First-principles data

Compound & Space group & System & Theory & Remark & Calculated band gap Eg [eV] & measured \\
\hline
orthorhombic BiIr2NbS8 & Pmn2_1 & under biaxial strain of +1% in the (001) plane & PBE+D3(BJ) & doubtful: the gap is so narrow that the bands may be crossed or inverted & 0.03 & - \\
orthorhombic CdO4SnZn & Imma & - & DFT-PBEsol & - & 0.44 & - \\
HfWO5 & Pmn21 & - & HSE06@PBE & - & 2.46 & - \\
orthorhombic Ba2O6SnTi & Pmm2 & under biaxial strain of -0.75% in the (001) plane & RPBE & - & 1.77 & - \\
hexagonal diamond Si & - & under biaxial strain of +0.5% in the (10-10) plane & GW (G0W0 from LDA) & - & 0.96 & unstrained Si (4-layer polytype, P63/mmc): band gap 1.2 eV (optical transmission) \\
akimotoite (MgO3Si) & R-3 & +3% (0001) biaxial strain, out-of-plane dimension fixed & HSE06+D3(BJ)-ATM & - & 7.05 & unstrained MgO3Si (enstatite, Pbca): band gap 8.8 eV (300 K, normal-incidence specular reflectance) \\
cubic Ca3OSn & Pm-3m & in the Sr3SnO lattice & HSEsol & - & 0.63 & - \\
ordered TiS0.5Se1.5 & - & sheet, uniaxial strain of +1.5% in the sheet plane, transverse to the shortest primitive vector & DFT-r2SCAN & - & 0.00 & - \\
cubic BaO3Zr & - & Amm2 starting geometry & GW (G0W0 from PBE) & - & 4.61 & band gap 5.3 eV (cubic perovskite) \\
PbSi5C6 & P3m1 & -3.6% biaxial strain in the (0001) plane, other dimensions held & DFT (LDA) & - & 0.00 & - \\
monoclinic Cu2GeS3 & - & under biaxial strain of -1% in the (001) plane & DFT-PBEsol & - & 0.22 & unstrained Cu2GeS3 (Cc): band gap 1.59 eV (exciton photoluminescence) \\
BeBrCl & Pbam & -3% uniaxial strain along [001] & HSE06@PBE & - & 6.86 & - \\
trigonal GaSb4Y3 & P3m1 & P = 8 GPa & PBE0@PBE & doubtful: the step to a band edge, which was taken from another method's bands, may not hold here & 1.09 & - \\
orthorhombic Nb2Ru9Ta & Cmmm & under biaxial strain of -0.8% in the (100) plane & DFT-r2SCAN & - & 0.00 & - \\
trigonal BaP2Pb2 & P-3m1 & - & DFT-r2SCAN & - & 0.35 & - \\
In2Ga6TeSe7 & P3m1 & +5.4% shear strain between [1-100] and [0001] & DFT (LDA) & - & 0.21 & - \\
tetragonal BaO6PbTi2 & P4/mmm & in the BaPbZr2O6 lattice & mBJ & - & 2.29 & - \\
monoclinic ordered Ga0.25Al0.75N & Pm & +2.25% (001) biaxial strain, out-of-plane dimension fixed & HSE06@PBE & - & 4.47 & Ga0.25Al0.75N (alloy, P63mc): band gap 5.2 eV (film, doped, 295 K, photoluminescence) \\
orthorhombic AgAu2CuSn2 & Cmcm & - & DFT-PBEsol & - & 0.00 & - \\
zinc-blende Si0.5Ge0.5 & F-43m & under biaxial strain of +1.6% in the (001) plane & DFT-PBEsol & - & 0.20 & Si0.5Ge0.5 (alloy, amorphous): optical gap 1.45 eV (film, hydrogenated a-Si,Ge:H, about 50 at.% Ge, glow discharge, Tauc plot) \\
wurtzite AlAs & P6_3mc & in the GaAs lattice & HSE06@PBE & - & 2.37 & unstrained AlAs (cubic, F-43m): band gap 2.16 eV (indirect) \\
hexagonal CInScZr & P-6m2 & under biaxial strain of -2% in the (10-10) plane & DFT-PBE & - & 0.00 & - \\
tetragonal GeSb2Te4 & I-4m2 & - & optB88-vdW & - & 0.00 & - \\
NbW3Se8 & - & sheet, on the lattice of NbW3S8 & DFT-PBEsol & - & 0.00 & - \\
Al2AsSb & R3m & +2.4% biaxial strain in the (10-10) plane & PBE0@PBE & - & 1.38 & - \\
trigonal CdF2 & P-3m1 & - & HSE06@PBE & - & 4.50 & CdF2 (Fm-3m): band gap 8.0 eV (approximate value) \\
monoclinic Ge4S2SeTe & Pm & under biaxial strain of +3% in the (001) plane & DFT (LDA) & - & 0.42 & - \\
orthorhombic ordered In0.5Ga0.5Te & I222 & under biaxial strain of -1.2% in the (001) plane & DFT-PBEsol & - & 0.00 & - \\
alpha-PbO2-type O2Sn & Pbcn & - & optB88-vdW & - & 1.26 & O2Sn (Pbcn): band gap 3.74 eV (film, optical transmission) \\
orthorhombic Ag3Mo2Ru3 & Amm2 & - & DFT-PBE & - & 0.00 & - \\
ordered MoS1.5Se0.5 & - & sheet & revPBE & - & 1.61 & - \\
WCrO6 & - & sheet, +2% biaxial strain in its plane & DFT-PBEsol & - & 0.88 & - \\